We ran HSE03 on the point defect Mn_Mg in CaMg2Rh (Pnma, No. 62) (sublattice concentration 1/16) and found that its density of states N(E) averaged over approximately E_F ± 0.4 eV is 0.418 states/eV per atom, its DOS spin polarization near E_F is -1.62 %, its net μ_spin per cell is 4.542 μ_B and its maximum local spin moment is 4.356 μ_B.

When the point defect F_O (next to 2 Ti) in PZT 50/50 (Pb2ZrTiO6) (Pmm2, No. 25) (F doping level: 8.33%) is calculated with DFT-LDA, the net μ_spin per cell is 0.930 μ_B and the maximum local spin moment is 0.541 μ_B.

When the neutral point defect Sn_Pd (site 2 of 3) in Ca2Pd4Ga3Sn (P-4m2, No. 115) (30-atom cell, μ_i = μ_i(pure element)) is calculated with HSE (remark: doubtful: it includes the strain energy of another functional's geometry), the E_f is 1.5 eV.

We ran BLYP on the point defect Ta_Al in WAlO4 (C2/m, No. 12) (sublattice concentration 1/6) (remark: doubtful: it includes the strain energy of another functional's geometry) and found that its energy of substitution is 1.4 eV.

We ran GGA-PBEsol on Br substituting for Se in Ge6SSeTe4 (P1) (1 in 4) and found that its a-axis lattice constant is 4.086 Å, its lattice constant b is 7.020 Å, its c lattice constant is 11.06 Å, its mean distance between the dopant and its 6 nearest neighbours is 3.015 Å and its relative change in volume per atom is 0.573 %.

We ran r2SCAN+D4 on Mg3Cd5S6Se2 (Cm, No. 8) and found that its calculated max. energy gap near E_F is 1.975 eV and its calculated energy gap between occupied and unoccupied states is 1.975 eV.

When the (100) surface of Ga2AlSb3 (Cmc21) (13.0 Å film) is calculated with HSE, the calculated lowest direct band-gap energy E_dir is 1.654 eV.

When the point defect Bi_Te (site 1 of 5) in Hf3ZrSe3Te5 (P3m1, No. 156) (sublattice concentration 1/20) is calculated with MS0 (remark: doubtful: it includes the strain energy of another functional's geometry), the energy of substitution is 1.6 eV.

When MgNi2Cu3 (R-3m, No. 166) is calculated with DFT-LDA, the density of states N(E) averaged over approximately E_F ± 0.4 eV is 0.650 states/eV per atom.

We ran HSE on the (010) surface of Ag3Zn3Al2 (C2/m) (11.4 Å film) and found that its electron work function is 4.5 eV.

We ran HSE on the (10-10) surface plane of EuCdSn (P63mc, No. 186) (8.5 Å slab) (remark: doubtful: it includes the strain energy of another functional's geometry) and found that its specific surface energy is 1.1 J m⁻².

We ran MACE-MPA-0 (machine-learned potential) on Ag substituting for Mg in MgZrIn6 (P4/mmm) (1 in 4) and found that its energy of substitution is 0.5 eV.

When the (110) surface of TiIrCuAl (F-43m) (8.5 Å film) is calculated with r2SCAN+D3(BJ)-ATM, the density of states N(E) averaged over approximately E_F ± 0.2 eV is 0.670 states/eV per atom.

We ran CAM-B3LYP on greenockite (cadmium sulphide) and found that its calculated max. energy gap near E_F is 4.859 eV and its calculated energy gap between occupied and unoccupied states is 4.859 eV. When it is measured, the band gap is 2.45 eV (wurtzite, direct).

We ran HSE on the (11-20) surface plane of CoNi2Zn (R-3m, No. 166) (6.3 Å slab) (remark: doubtful: the run may have ended in a false, metastable or unconverged electronic or spin state) and found that its electron work function is 4.0 eV.

We ran PET-MAD-S 1.6 (machine-learned potential) on P substituting for S in 2H-TaS2 (P63/mmc) (1 in 16) (remark: doubtful: it includes the strain energy of another functional's geometry) and found that its energy of substitution is 2.0 eV.

We ran GGA-PBEsol on Hf3CuZn8 (Cm, No. 8) and found that its density of states N(E) averaged over approximately E_F ± 0.4 eV is 0.605 states/eV per atom.

We ran optB88-vdW on yttrium fluoride (YF3) (Pm-3m, No. 221) and found that its volume is 21 Å³/atom. Experimentally, YF3 (Pnma) has a volume of 11.96 Å³/atom (diffraction).

We ran DFT-LDA on an isolated sheet of antimony triselenide (Sb2Se3) and found that its hole eff. mass (directional harmonic avg.) is 0.593 m₀.

When ScPtCu (I4mm, No. 107) is calculated with GGA-PBEsol, the density of states N(E) averaged over approximately E_F ± 0.2 eV is 0.528 states/eV per atom and the avg. Fermi velocity v_F is 4.340 10⁵ m/s.

When the neutral point defect Al_In (site 2 of 2) in In3AlP2Sb2 (Amm2, No. 38) (32-site supercell) is calculated with r2SCAN+SOC, the calculated max. energy gap near E_F is 0.303 eV and the calculated energy gap between occupied and unoccupied states is 0.303 eV.

We ran PET-OMAD-S (machine-learned potential) on Ta3Cu2 (I4/mmm, No. 139) and found that its elastic constant C44 is 67.29 GPa and its ν_VRH is 0.371.

When the point defect Zn_Al in L21 Co2FeAl (sublattice concentration 1/8) is calculated with HSE (remark: doubtful: it includes the strain energy of another functional's geometry), the energy of substitution is 1.4 eV.

When the neutral point defect Va_Se (next to 2 Cu and 2 Rh) in Cu2RhSe4 (P2/m, No. 10) (28-site supercell) is calculated with HSE, the density of states N(E) averaged over approximately E_F ± 0.4 eV is 0.309 states/eV per atom.